{"formula": "Nb₇Ni", "sg": "R3̄m, rhombohedral", "xc": "r2SCAN", "crystal density [g/cm3]": 8.599, "nearest-neighbor distance averaged over all atoms [Å]": 2.751, "unit cell dimension a [Å]": 9.245, "lattice parameter c [Å]": 11.10, "average nearest-neighbor distance at the 14-coordinate Ni site [Å]": 2.989}
{"formula": "La₃HfN₂", "sg": "I4/mmm, tetragonal", "xc": "r2SCAN", "crystal density [g/cm3]": 7.772, "nearest-neighbor distance averaged over all atoms [Å]": 2.378, "unit cell dimension a [Å]": 5.340, "lattice parameter c [Å]": 9.338, "average nearest-neighbor distance at the 22-coordinate Hf site [Å]": 3.826}
{"formula": "BaAg₂GeSi", "sg": "I4mm, tetragonal", "xc": "PBEsol", "crystal density [g/cm3]": 7.022, "nearest-neighbor distance averaged over all atoms [Å]": 2.710, "unit cell dimension a [Å]": 4.527, "lattice parameter c [Å]": 10.47, "average nearest-neighbor distance at the 16-coordinate Ba site [Å]": 3.445}
{"formula": "In₄BPAs₄", "sg": "Imm2, orthorhombic", "xc": "r2SCAN", "crystal density [g/cm3]": 5.397, "nearest-neighbor distance averaged over all atoms [Å]": 2.493, "unit cell dimension a [Å]": 4.046, "length of lattice vector b [Å]": 4.067, "lattice parameter c [Å]": 29.94, "average nearest-neighbor distance at the 4-coordinate In site [Å]": 2.593}
{"formula": "CS2", "sg": "P42/mnm", "xc": "HSE06+D3", "crystal density [g/cm3]": 1.359, "nearest-neighbor distance averaged over all atoms [Å]": 1.541, "unit cell dimension a [Å]": 5.443, "lattice parameter c [Å]": 6.281, "average S-site bond length (first coordination sphere) [Å]": 1.541, "measured": "CS2 (Cmce): density = 1.554 g/cm³"}
{"formula": "Mn3NiAl4", "sg": "Fmmm", "xc": "r2SCAN", "crystal density [g/cm3]": 5.186, "nearest-neighbor distance averaged over all atoms [Å]": 2.563, "unit cell dimension a [Å]": 6.222, "length of lattice vector b [Å]": 8.276, "lattice parameter c [Å]": 16.49}
{"formula": "Ni₃C", "sg": "P6₃22, hexagonal", "xc": "PBEsol", "crystal density [g/cm3]": 8.257, "nearest-neighbor distance averaged over all atoms [Å]": 1.865, "unit cell dimension a [Å]": 4.519, "lattice parameter c [Å]": 4.278, "average nearest-neighbor distance at the 6-coordinate C site [Å]": 1.865, "measured": "Ni3C (R-3c): density = 7.95 g/cm³ (298 K)"}
{"formula": "Ag₃VO₄", "sg": "Imm2, orthorhombic", "xc": "PBEsol", "crystal density [g/cm3]": 5.878, "nearest-neighbor distance averaged over all atoms [Å]": 1.882, "unit cell dimension a [Å]": 6.936, "length of lattice vector b [Å]": 7.083, "lattice parameter c [Å]": 5.043, "average Ag-site bond length (first coordination sphere) [Å]": 2.376}
{"formula": "Ti₉Cd₃CN₂", "sg": "P3̄m1, trigonal", "xc": "r2SCAN", "crystal density [g/cm3]": 6.103, "nearest-neighbor distance averaged over all atoms [Å]": 2.263, "unit cell dimension a [Å]": 5.921, "lattice parameter c [Å]": 7.243, "average nearest-neighbor distance at the 12-coordinate Cd site [Å]": 2.959}
{"formula": "CH4As2Te", "sg": "P21/c", "xc": "rVV10", "crystal density [g/cm3]": 3.218, "nearest-neighbor distance averaged over all atoms [Å]": 1.623, "unit cell dimension a [Å]": 4.276, "length of lattice vector b [Å]": 8.900, "lattice parameter c [Å]": 16.26, "lattice angle β of the conventional cell [degrees]": 101.9}
{"formula": "TaAg₆Sb", "sg": "P4/mmm, tetragonal", "xc": "PBEsol", "crystal density [g/cm3]": 11.08, "nearest-neighbor distance averaged over all atoms [Å]": 2.872, "unit cell dimension a [Å]": 4.246, "lattice parameter c [Å]": 7.899, "average nearest-neighbor distance at the 12-coordinate Ag site [Å]": 2.934}
{"formula": "V2Nb2C3", "sg": "C2/m", "xc": "r2SCAN", "crystal density [g/cm3]": 6.872, "nearest-neighbor distance averaged over all atoms [Å]": 2.065, "unit cell dimension a [Å]": 9.844, "length of lattice vector b [Å]": 3.025, "lattice parameter c [Å]": 5.310, "lattice angle β of the conventional cell [degrees]": 98.22}
{"formula": "NbPtGe", "sg": "Pnma, orthorhombic", "xc": "r2SCAN", "crystal density [g/cm3]": 12.45, "nearest-neighbor distance averaged over all atoms [Å]": 2.526, "unit cell dimension a [Å]": 6.521, "length of lattice vector b [Å]": 3.905, "lattice parameter c [Å]": 7.553, "average nearest-neighbor distance at the 13-coordinate Nb site [Å]": 2.954, "measured": "a = 6.447, b = 3.927, c = 7.502 Å (powder XRD, on the paper's own axes)"}
{"formula": "HfNi4Hg", "sg": "F-43m", "xc": "r2SCAN", "crystal density [g/cm3]": 12.89, "nearest-neighbor distance averaged over all atoms [Å]": 2.545, "unit cell dimension a [Å]": 6.814, "average nearest-neighbor distance at the 16-coordinate Hg site [Å]": 2.856}
{"formula": "MgSn2ZnTe4", "sg": "P2/m", "xc": "r2SCAN", "crystal density [g/cm3]": 6.078, "nearest-neighbor distance averaged over all atoms [Å]": 3.003, "unit cell dimension a [Å]": 7.497, "length of lattice vector b [Å]": 4.313, "lattice parameter c [Å]": 7.509, "lattice angle β of the conventional cell [degrees]": 109.5}
{"formula": "SrCuSb₂", "sg": "P4/nmm, tetragonal", "xc": "r2SCAN", "crystal density [g/cm3]": 6.190, "nearest-neighbor distance averaged over all atoms [Å]": 2.936, "unit cell dimension a [Å]": 4.426, "lattice parameter c [Å]": 10.81, "average nearest-neighbor distance at the 12-coordinate Sr site [Å]": 3.455}
{"formula": "LaScAg₂Cd₂Sb₄", "sg": "P3m1, trigonal", "xc": "HSE06", "crystal density [g/cm3]": 6.853, "nearest-neighbor distance averaged over all atoms [Å]": 2.905, "unit cell dimension a [Å]": 4.584, "lattice parameter c [Å]": 29.60, "average nearest-neighbor distance at the 7-coordinate Sb site [Å]": 2.994}
{"formula": "Cd₂Pb₃SnS₆", "sg": "P3m1, trigonal", "xc": "PBEsol", "crystal density [g/cm3]": 6.888, "nearest-neighbor distance averaged over all atoms [Å]": 2.838, "unit cell dimension a [Å]": 4.037, "lattice parameter c [Å]": 19.78, "average nearest-neighbor distance at the 6-coordinate Cd site [Å]": 2.752}
{"formula": "MgZn₃SeSTe₂", "sg": "Cm, monoclinic", "xc": "HSE06", "crystal density [g/cm3]": 4.694, "nearest-neighbor distance averaged over all atoms [Å]": 2.481, "unit cell dimension a [Å]": 13.86, "length of lattice vector b [Å]": 4.202, "lattice parameter c [Å]": 7.237, "lattice angle β of the conventional cell [degrees]": 100.1}
{"formula": "thoreaulite (SnTa₂O₆)", "xc": "r2SCAN", "crystal density [g/cm3]": 8.168, "nearest-neighbor distance averaged over all atoms [Å]": 1.938, "unit cell dimension a [Å]": 17.29, "length of lattice vector b [Å]": 4.877, "lattice parameter c [Å]": 5.563, "lattice angle β of the conventional cell [degrees]": 91.37}
{"formula": "Ru5Ir", "sg": "Amm2", "xc": "PBEsol", "crystal density [g/cm3]": 14.37, "nearest-neighbor distance averaged over all atoms [Å]": 2.635, "unit cell dimension a [Å]": 4.264, "length of lattice vector b [Å]": 2.696, "lattice parameter c [Å]": 14.02, "average nearest-neighbor distance at the 12-coordinate Ru site [Å]": 2.667}
{"formula": "Bi5As4S", "sg": "Immm", "xc": "r2SCAN", "crystal density [g/cm3]": 8.554, "nearest-neighbor distance averaged over all atoms [Å]": 2.945, "unit cell dimension a [Å]": 4.290, "length of lattice vector b [Å]": 6.000, "lattice parameter c [Å]": 20.77, "average nearest-neighbor distance at the 6-coordinate S site [Å]": 3.019}
{"formula": "In₃GaN₂Sb₂", "sg": "Pm, monoclinic", "xc": "PBEsol", "crystal density [g/cm3]": 6.808, "nearest-neighbor distance averaged over all atoms [Å]": 2.241, "unit cell dimension a [Å]": 5.709, "length of lattice vector b [Å]": 3.255, "lattice parameter c [Å]": 9.202, "lattice angle β of the conventional cell [degrees]": 102.0}
{"formula": "In₇GaSb₅As₃", "sg": "P3m1, trigonal", "xc": "r2SCAN", "crystal density [g/cm3]": 5.542, "nearest-neighbor distance averaged over all atoms [Å]": 2.713, "unit cell dimension a [Å]": 4.474, "lattice parameter c [Å]": 29.51, "average nearest-neighbor distance at the 4-coordinate Sb site [Å]": 2.792}
{"formula": "FeMn₂Te₄", "sg": "C2/m, monoclinic", "xc": "PBEsol", "crystal density [g/cm3]": 7.727, "nearest-neighbor distance averaged over all atoms [Å]": 2.619, "unit cell dimension a [Å]": 12.81, "length of lattice vector b [Å]": 3.959, "lattice parameter c [Å]": 6.687, "lattice angle β of the conventional cell [degrees]": 121.0}
{"formula": "ScAgSe₂", "sg": "P2₁2₁2₁, orthorhombic", "xc": "HSE06", "crystal density [g/cm3]": 5.751, "nearest-neighbor distance averaged over all atoms [Å]": 2.701, "unit cell dimension a [Å]": 3.999, "length of lattice vector b [Å]": 6.803, "lattice parameter c [Å]": 13.19, "shortest Ag nearest-neighbor distance [Å]": 2.705, "measured": "density = 5.33 g/cm³ (orthorhombic, AgErSe2 type, X-ray density)"}
{"formula": "SrCaCo₄C₄", "sg": "I422, tetragonal", "xc": "r2SCAN", "crystal density [g/cm3]": 4.527, "nearest-neighbor distance averaged over all atoms [Å]": 2.031, "unit cell dimension a [Å]": 6.079, "lattice parameter c [Å]": 8.167, "average nearest-neighbor distance at the 3-coordinate C site [Å]": 1.786}
{"formula": "Ba₂CuB₂O₆", "sg": "R3̄m, rhombohedral", "xc": "r2SCAN", "crystal density [g/cm3]": 5.544, "nearest-neighbor distance averaged over all atoms [Å]": 1.701, "unit cell dimension a [Å]": 5.357, "lattice parameter c [Å]": 16.48, "average nearest-neighbor distance at the 6-coordinate Cu site [Å]": 2.131}
{"formula": "Rb₂GeCl₄", "sg": "C2/m, monoclinic", "xc": "r2SCAN", "crystal density [g/cm3]": 3.114, "nearest-neighbor distance averaged over all atoms [Å]": 2.859, "unit cell dimension a [Å]": 12.83, "length of lattice vector b [Å]": 4.129, "lattice parameter c [Å]": 8.597, "lattice angle β of the conventional cell [degrees]": 115.6}
{"formula": "KZn2BO3F2", "sg": "R32", "xc": "PBEsol", "crystal density [g/cm3]": 3.078, "nearest-neighbor distance averaged over all atoms [Å]": 1.772, "unit cell dimension a [Å]": 4.918, "average nearest-neighbor distance at the 4-coordinate Zn site [Å]": 1.927}
{"formula": "TiNbCo₂Si₄", "sg": "P4̄m2, tetragonal", "xc": "r2SCAN", "crystal density [g/cm3]": 5.978, "nearest-neighbor distance averaged over all atoms [Å]": 2.518, "unit cell dimension a [Å]": 3.569, "lattice parameter c [Å]": 8.092, "average nearest-neighbor distance at the 12-coordinate Ti site [Å]": 2.567}
{"formula": "BaAg₄Sn", "sg": "F4̄3m, cubic", "xc": "PBEsol", "crystal density [g/cm3]": 8.789, "nearest-neighbor distance averaged over all atoms [Å]": 2.998, "unit cell dimension a [Å]": 8.039, "average nearest-neighbor distance at the 16-coordinate Ba site [Å]": 3.371}